{"compound": "Ga3As2Sb", "space_group": "I-4m2", "method": "revTPSS", "computed E_gap [eV]": 0.2}
{"compound": "MoWS4", "system": "free-standing 2D crystal, -1% uniaxial strain along the shortest lattice vector", "method": "PBEsol", "total energy per atom referenced to zero strain [meV per atom]": 1.387, "uniaxial membrane stress (negative in compression) [N/m]": -1.476}
{"compound": "silicon dioxide", "space_group": "P1", "method": "SevenNet-0+D3(BJ) (machine-learned potential)", "cell volume per atom [Å3/atom]": 17, "observed": "volume 14.74 Å³/atom (diffraction)"}
{"compound": "M-YTaO4", "space_group": "C2/c", "method": "r2SCAN", "minimum distance from Ta to any other atom [angstrom]": 1.867}
{"compound": "rock-salt PbSe", "space_group": "Fm-3m", "method": "r2SCAN", "cell volume per atom [Å3/atom]": 29, "observed": "volume 28.67 Å³/atom (298 K, diffraction)"}
{"compound": "paraelectric LN", "space_group": "R-3c", "system": "external pressure of 6 GPa", "method": "HSE06@PBE", "computed E_gap [eV]": 4.6, "observed": "LiNbO3 (trigonal, R3c) at ambient pressure: band gap 4.0 eV"}
{"compound": "CsGeBrI2", "space_group": "Pmm2", "method": "PBEsol", "computed E_gap [eV]": 0.5}
{"compound": "Cu6SeS5", "space_group": "P3m1", "system": "+1.5% shear deformation between [0001] and [1-100]", "method": "WC", "density of states within about 0.4 eV of the Fermi energy [states/eV per atom]": 0.311}
{"compound": "Al5P2As2Sb", "space_group": "R3m", "method": "LAK", "electron effective mass m* [m0]": 0.37}
{"compound": "SnK2GeO4", "space_group": "C2", "method": "LAK", "computed minimum vertical band gap [eV]": 3.128}
{"compound": "AlGa4P5", "space_group": "Imm2", "system": "-0.5% (010) biaxial strain", "method": "PBE", "cell volume per atom [Å3/atom]": 21}
{"compound": "TiRb3F7", "space_group": "P4/mbm", "system": "+1% (001) biaxial strain", "method": "PBE", "cell volume per atom [Å3/atom]": 19, "observed": "unstrained TiRb3F7 (P4/mbm): volume 18.28 Å³/atom (diffraction)"}
{"compound": "GeS", "system": "sheet, on the lattice of GeSe", "method": "MACE-MPA-0 (machine-learned potential)", "remark": "doubtful: it relaxed to a cell whose proportions differ from the given one's by over 8%; without LO-TO splitting", "highest Γ-point phonon frequency [cm⁻¹]": 310}
{"compound": "BiLiPCl", "space_group": "Pmn2_1", "method": "PBEsol", "ΘD (elastic) [K]": 222.8}
{"compound": "antifluorite Mg2Sn", "space_group": "Fm-3m", "method": "PBEsol", "density of states within about 0.2 eV of the Fermi energy [states/eV per atom]": 0.070}
{"compound": "beta-tin(IV) nitride", "space_group": "P6_3/m", "method": "MACE-MPA-0 (machine-learned potential)", "cell volume per atom [Å3/atom]": 17}